Calculated properties

In experiments on Li2S (Fm-3m), the volume is 15.62 Å³/atom (diffraction). We ran HSE06 hybrid DFT on antifluorite Li2S [Fm-3m] and found that its average volume per atom is 15.2 A^3/atom.
We ran r2SCAN meta-GGA on cubic Ac2HgIr [No. 225] and found that its average volume per atom is 28.6 A^3/atom.
We ran rev-vdW-DF2 on monoclinic FNSr [No. 12] and found that its average volume per atom is 15.7 A^3/atom.
When hexagonal CuLaPb [No. 186] is calculated with r2SCAN meta-GGA, the average volume per atom is 25.5 A^3/atom.